Computed values

Crystal	Space group	System	Method	Remark	Result	experiment
In2Ga4P5As	P3m1	lead-on-gallium substitution (PbGa) (site 2 of 4), with 6.25% lead	HSE06	doubtful: the run may have ended in a false, metastable or unconverged electronic or spin state	computed largest energy gap near the Fermi level 0.406 eV; computed energy of the lowest unoccupied state relative to the highest occupied state 0.000 eV; net spin magnetisation per cell 0.000 Bohr magnetons; largest atomic spin magnetic moment 0.000 Bohr magnetons	-
Li4NpO5	I4/m	neutral lithium interstitial (Li_i), cell size N_atoms = 30	HISS	doubtful	computed largest energy gap near the Fermi level 2.621 eV	-
akimotoite (MgSiO3)	-	bromine-on-oxygen substitution (BrO), with 16.7% bromine	DD-PBE0	-	computed largest energy gap near the Fermi level 2.947 eV; computed energy of the lowest unoccupied state relative to the highest occupied state 2.947 eV; net spin magnetisation per cell 1 Bohr magnetons; largest atomic spin magnetic moment 0.277 Bohr magnetons	undoped MgSiO3 (enstatite, Pbca): band gap 8.8 eV (300 K, normal-incidence specular reflectance)
CuBS2	I-42d	tantalum-on-copper substitution (TaCu), 1-in-8 replacement	PBEsol	-	computed largest energy gap near the Fermi level 0.928 eV; computed energy of the lowest unoccupied state relative to the highest occupied state 0.000 eV	CuBS2 (I-42d): optical gap 3.61 eV (at an unstated temperature, by diffuse reflectance, on a powder)
BaLaAgS3	P21/m	neutral lanthanum monovacancy (VLa), cell size N_atoms = 24	HSE06	-	computed largest energy gap near the Fermi level 1.830 eV; computed energy of the lowest unoccupied state relative to the highest occupied state 0.000 eV	-
SnGe4O9	C2	-	PBE0	-	computed largest energy gap near the Fermi level 5.361 eV; computed energy of the lowest unoccupied state relative to the highest occupied state 5.361 eV	-
In3GaP4	I212121	neutral P-on-In antisite (site 2 of 3), 32-atom cell	HSE06	-	computed largest energy gap near the Fermi level 0.509 eV; computed energy of the lowest unoccupied state relative to the highest occupied state 0.000 eV; largest atomic spin magnetic moment 0.035 Bohr magnetons	In0.75Ga0.25P (P63mc): band gap 1.6 eV (nanostructure, 10 K, photoluminescence assigned to band-to-band emission)
FeSeO4	Pmn21	-	HISS	not the ground state; doubtful	computed largest energy gap near the Fermi level 4.422 eV	-
Al7P2As5	Imm2	-	DD-RSH-CAM	-	computed largest energy gap near the Fermi level 2.097 eV; computed energy of the lowest unoccupied state relative to the highest occupied state 2.097 eV	-
Rb2MnCl4	I4/mmm	oxygen-on-chlorine substitution (OCl) (next to 1 Mn), 1-in-16 replacement	PBEsol	-	computed largest energy gap near the Fermi level 0.977 eV; computed energy of the lowest unoccupied state relative to the highest occupied state 0.977 eV	-
In3Al2AsSb4	C2	neutral antimony monovacancy (VSb) (next to 2 Al and 2 In), cell size N_atoms = 30	r2SCAN	-	computed largest energy gap near the Fermi level 0.456 eV; computed energy of the lowest unoccupied state relative to the highest occupied state 0.000 eV	-
GdAlO3 perovskite	Pnma	Cd substituting for Al, 1 in 8	r²SCAN0	-	computed largest energy gap near the Fermi level 5.715 eV; net spin magnetisation per cell 57 Bohr magnetons; largest atomic spin magnetic moment 6.961 Bohr magnetons	undoped GdAlO3 (Pnma): optical gap 7.08 eV (host exciton energy)
Pb2CdSeTe2	P-3m1	Bi substituting for Te, 1 in 8	HSE06	-	computed largest energy gap near the Fermi level 0.440 eV; computed energy of the lowest unoccupied state relative to the highest occupied state 0.000 eV	-
Li2MnTeO6	R3	selenium-on-tellurium substitution (SeTe), 1-in-4 replacement	HSE06	-	computed largest energy gap near the Fermi level 2.512 eV; computed energy of the lowest unoccupied state relative to the highest occupied state 2.512 eV; net spin magnetisation per cell 12 Bohr magnetons; largest atomic spin magnetic moment 2.743 Bohr magnetons	-
LiNbOsSn	F-43m	aluminum-on-tin substitution (AlSn), with 25% aluminum	HSE06	-	computed largest energy gap near the Fermi level 0.557 eV; computed energy of the lowest unoccupied state relative to the highest occupied state 0.000 eV	-
BaSi4O9	P-6c2	Pb substituting for Si (4-fold site), 1 in 8	HISS	-	computed largest energy gap near the Fermi level 4.935 eV; computed energy of the lowest unoccupied state relative to the highest occupied state 4.935 eV	-